Simulation summary

[DFT-PBE] RhCu2 in I4/mmm: density of states within about 0.2 eV of the Fermi energy = 1.020 states/eV per atom, average Fermi velocity = 3.251 10⁵ m/s
[DFT-PBEsol] YRe2SiC in Cmcm, shear strain of +1.2% between the [010] and [001] directions: average nearest-neighbor distance = 2.195 Å, min. Y–1NN distance = 2.699 Å, largest Y–ligand distance in the first coordination shell = 2.707 Å
[PBE+D3(BJ)] AuCu in P-6m2 (remark: doubtful: it includes the strain energy of another functional's geometry): formation enthalpy = 0.1 eV atom⁻¹; vs lab value: AuCu (phase not stated): formation enthalpy -4.46 kcal/mol (298.15 K)
[DFT (LDA)] CuAsCl4 in C2/m: formation enthalpy = -0.7 eV atom⁻¹
[CHGNet 0.3.0 (machine-learned potential)] CSi2 in C2/m, -0.8% (100) biaxial strain: strain-induced change in total energy = 1.097 meV atom⁻¹, half-trace of the in-plane stress tensor (compression negative) = -1.503 GPa
[DFT-PBE] titanium orthosilicate in Pmma: atomic volume = 21 Å^3/atom
[DFT-PBE] CaS3 in Pmm2, at 0.5 GPa (remark: doubtful: the k-mesh, or the interpolation on it, may be too coarse): atomic volume = 22 Å^3/atom
[DFT-PBEsol] HgBiSeS2, sheet: average nearest-neighbor distance = 2.422 Å, thickness between the outermost atoms = 5.845 Å, cell length a = 5.817 Å, lattice parameter b = 6.474 Å, Bi-site bond length averaged over the 3 nearest neighbours = 2.790 Å
[GFN1-xTB (tight binding)] In5Al2P2As5 in R3m, -1% uniaxial strain along [0001]: atomic volume = 25 Å^3/atom
[DFT-PBEsol] ordered Ga0.5Al0.5N in P3m1, (0001)-plane biaxial strain: +2%, cell clamped out of plane: directionally averaged hole effective mass (harmonic mean) = 0.596 mₑ, strain-induced change in total energy = 12.66 meV atom⁻¹, half-trace of the in-plane stress tensor (compression negative) = 9.072 GPa
[optB88-vdW] WTiS2Te2 in P-6m2 (remark: without LO-TO splitting): highest optical phonon frequency at Γ = 387 1/cm
[DFT-PBE] Pt3NiGe2Si2 in Pm, under uniaxial strain of +2.4% in the [010] direction (remark: doubtful): strain-induced change in total energy = 3.509 meV atom⁻¹
[DFT-PBE] potassium fluoride in Fm-3m, +2.4% (111) biaxial strain: atomic volume = 20 Å^3/atom; vs lab value: unstrained KF (Fm-3m): volume 19.11 Å³/atom (diffraction)
[rVV10] ScB3N4 in Amm2, fixed AlB3N4 cell: average nearest-neighbor distance = 1.515 Å, Sc-site bond length averaged over the 3 nearest neighbours = 1.753 Å
[DFT-PBEsol] HfPtSi in F-43m, on the lattice of HfNiSi: theoretical bandgap energy = 1.7 eV
[PET-OMat-S (machine-learned potential)] Co2Ni3Si10 in C2/m, -2% (001) biaxial strain: atomic volume = 13 Å^3/atom